LiRh (P-6m2): calculated and measured properties

### Lattice constant c
| source | value | notes |
|---|---|---|
| DFT-PBE | 4.354 Å | calculated |
| DFT-PBEsol | 4.355 Å | calculated |
| lab | 4.357 Å | WC type |
| lab | 4.359 Å | LiRh type |

### Band gap
| source | value | notes |
|---|---|---|
| r2SCAN+rVV10 | 0.00 eV | calculated |
| HISS | 0.00 eV | calculated |
| DFT-PBEsol | 0.00 eV | calculated |
| PBE+rVV10L | 0.00 eV | calculated |
| DFT-PBE | 0.00 eV | calculated |
| DFT-r2SCAN | 0.00 eV | calculated |
| r2SCAN+SOC | 0.00 eV | calculated |
| PBEsol+DMFT | 0.00 eV | calculated |
| DFT-HSE06 | 0.00 eV | calculated |
| DFT (LDA) | 0.00 eV | calculated |
| PBEsol+SOC | 0.00 eV | calculated |
| lab | 0 eV | a metal, no gap |

### Lattice constant a
| source | value | notes |
|---|---|---|
| DFT-PBE | 2.665 Å | calculated |
| DFT-r2SCAN | 2.644 Å | calculated |
| DFT-PBEsol | 2.636 Å | calculated |
| lab | 2.649 Å | LiRh type |